Computed values

1. cubic Th4SbTe3 (space group #221), wavelength: 800, thickness: 10: PBEsol, from the optical spectrum plasma energy of the free electrons 4.90 eV
2. monoclinic LiCu3S8 (space group #12): r2SCAN ratio of the second-greatest to the greatest of the three principal plasma energies 0.86, mean ε2 of the transitions between bands from 800 to 2500 nm 12.0, mean absorption of a small sphere in water from 700 to 1350 nm 17.7 μm² per μm³, mean absorption of a small sphere in water from 400 to 700 nm 25.2 μm² per μm³
3. Bi2BrCl7 (space group Imm2): r²SCAN+rVV10 density 4.47 g/cm³, cohesive energy 2.51 eV/atom
4. rhombohedral Cs2KAu3Sb2 (space group #166): HSE06 calculated least direct gap 1.88 eV
5. PbSb2O6-type SrSb2O6 (space group P-31m): r2SCAN volume 14.5 Å³/atom; vs measured: volume = 14.35 Å³/atom (294 K, diffraction)
6. cubic MgAg6In (space group #225): r2SCAN net moment 0.00 μB/atom
7. Zr2InN (space group P63/mmc): PBEsol phonon-limited resistivity at 300 K along the best direction 28.59 μΩ cm, ratio of the highest to the lowest resistivity by direction 1.00, phonon-limited resistivity at 77 K by Ziman's formula 3.62 μΩ cm, rise of the phonon-limited resistivity with temperature at 300 K 0.40 % per K, Drude lifetime of the electrons at 300 K 13.8 fs, plasma energy in PBEsol 3.51 eV
8. orthorhombic CaAgAsO4 (space group #63): r²SCAN, averaged at 300 K mean hole mass 1.73 mₑ